HSE06+D3(BJ) predicts that Hf<sub>3</sub>S<sub>2</sub>Se<sub>2</sub>Te<sub>2</sub> [P3m1] (-2.25% (0001) biaxial strain) has a DOS within ~0.2 eV of E<sub>F</sub> of 0.173 states/eV per atom, an E(ε) − E(0) of 10.51 meV/atom and a ⟨σ<sub>∥</sub>⟩ (tension positive) of -2.993 GPa.
HSE06 hybrid DFT gives VSe [P6<sub>3</sub>/mmc] (-0.8% (0001) biaxial strain) (remark: not the ground state) a volume per atom of 19.2 A^3/atom. Measurements on unstrained VSe (P63/mmc) find a volume of 16.59 Å³/atom (diffraction).
r2SCAN+SOC predicts that HfRh<sub>3</sub> [R-3m] has a DOS within ~0.4 eV of E<sub>F</sub> of 0.848 states/eV per atom.
MS1 gives V<sub>2</sub>Tl [I4/mmm] a heat of formation of 0.17 eV per atom.